crystal  space group  system  method  remark  result  experiment
Mo2NbSnS8  Amm2, No. 38  -2.4% uniaxial strain along [001], other dimensions held  LDA  -  density of states within about 0.4 eV of the Fermi level 0.451 states/eV per atom  -
Cs2PbZn2S4  C2/m, No. 12  -  HSE06  -  electron effective mass 0.49 m_e  -
LaSiTe3  P-31m, No. 162  -  rev-vdW-DF2  -  volume 36.0 Å³/atom  -
Lu3TiO  Pm-3m, No. 221  -  GGA-PBEsol  -  volume 19.4 Å³/atom  -
Y4AuHg  P4/mmm  -  GGA-PBEsol  -  bulk modulus 58 GPa  -
In4Pb  P-3m1, No. 164  -  WC  -  density of states within about 0.2 eV of the Fermi level 0.441 states/eV per atom; elastic constant C11 40.34 GPa; elastic constant C12 37.35 GPa; elastic constant C13 41.00 GPa; elastic constant C33 45.55 GPa; elastic constant C44 6.91 GPa  -
C8H9NTe  P-1, No. 2  -  SevenNet-0 (machine-learned potential)  doubtful: it includes the strain energy of another functional's geometry  formation energy -0.08 eV/atom  -
NbSn2Se4Te2  P3m1, No. 156  -  rev-vdW-DF2  -  formation energy -0.23 eV/atom  -
NpAu2Ge2  I4/mmm, No. 139  +0.75% uniaxial strain along [100]  PBEsol+SOC  not the ground state  magnetic moment 0.73 μB/atom  -
Pt7Ag  Fm-3m, No. 225  -  GGA-PBEsol  -  volume 15.1 Å³/atom  -
Ge2Bi2Se5  -  freestanding sheet, -0.5% biaxial strain in its plane  mTASK  -  electron affinity 4.01 eV  -
SeO3  P6_322, No. 182  -  r²SCAN  -  volume 9.2 Å³/atom  SeO3 (P-421c): volume 15.32 Å³/atom (diffraction)
LiSeAsO  Cm  -  HSE03  -  calculated smallest direct gap 1.260 eV  -
Ba2VO3  C2/m, No. 12  -  PET-OMat-S (machine-learned potential)  -  shear modulus (Hill average) 45.76 GPa; Young's modulus (Hill average) 116.3 GPa; highest zone-centre vibration of the computed cell 424.9 cm⁻¹; Poisson's ratio (Hill average) 0.271; longitudinal speed of sound in a polycrystal 4.947 km/s; transverse speed of sound in a polycrystal 2.772 km/s  -
FeS6F2  P-1, No. 2  spins alternating (010) planes  r²SCAN+rVV10  -  largest spin moment on one atom 3.622 μB; energy relative to the ferromagnetic start 1.07 meV per Fe atom  -
MgMn2Zn3S2Se4  Cm  on the lattice of MgZn3Cd2S2Se4  PBEsol+DMFT  -  calculated band gap 2.00 eV  -
LiNiO2  I4_1/amd, No. 141  -  r²SCAN  -  volume 8.0 Å³/atom  -
CH3Cl  P2_1/c, No. 14  -  rev-vdW-DF2  without LO-TO splitting  highest zone-center phonon 3119 cm-1  -
Pd5TlSb  P4/mmm, No. 123  -  BEEF-vdW  -  density of states within about 0.2 eV of the Fermi level 0.218 states/eV per atom  -
GeSiO3  P2/c  -  r²SCAN  without LO-TO splitting  highest zone-center phonon 1194 cm-1  -
Ba2CaSeO6  Fm-3m, No. 225  -  LDA  -  volume 13.5 Å³/atom  -
PdPtGe2S6  Cm, No. 8  on the lattice of PdPtSi2S6  HSE06  -  calculated band gap 2.10 eV  -
In5AlP2As4  P4mm  +2% uniaxial strain along [110]  HSE06  -  calculated band gap 0.00 eV  -
Pb2Te5  C2/m, No. 12  -  HSE06  -  calculated smallest direct gap 1.188 eV  -
C14H8Se2  P2_1/c, No. 14  -  PET-OMAD-S+D3(BJ) (machine-learned potential)  -  bulk modulus 12 GPa  -
Ni2CoPb  F-43m, No. 216  -  RPA@PBEsol  doubtful: it includes the strain energy of another functional's geometry  formation energy 0.27 eV/atom  -
Nb2Re2STe7  P3m1  -  GGA-PBEsol  doubtful  magnetic moment 0.05 μB/atom  -
Fe2Co  P-3m1, No. 164  +2.4% biaxial strain in the (0001) plane, other dimensions held  HSE06  -  calculated band gap 0.00 eV  -
SnGa4S7  Pc, No. 7  -  r²SCAN  -  lattice constant a 7.305 Å; lattice constant b 6.412 Å; lattice constant c 12.50 Å; density 3.676 g/cm³; mean distance to the nearest neighbour 2.294 Å; β of the conventional cell 106.4 °  a = 7.269, b = 6.361, c = 12.408 Å (293 K, X-ray diffraction, on the paper's own axes), density 3.757 g/cm³ (monoclinic, calculated from X-ray cell)
CuAg3V4O12  Immm, No. 71  +3% biaxial strain in the (001) plane, other dimensions held  r²SCAN  doubtful: the average over energy may be far from the value at the Fermi level itself, and can even change the other way  density of states within about 0.4 eV of the Fermi level 0.375 states/eV per atom  -
W3MoSe6Te2  Pmm2, No. 25  +4.5% shear strain between [010] and [001]  HSE06@PBE  -  calculated band gap 1.27 eV  -
TlInF6  R-3  -  r²SCAN  -  volume 15.0 Å³/atom  -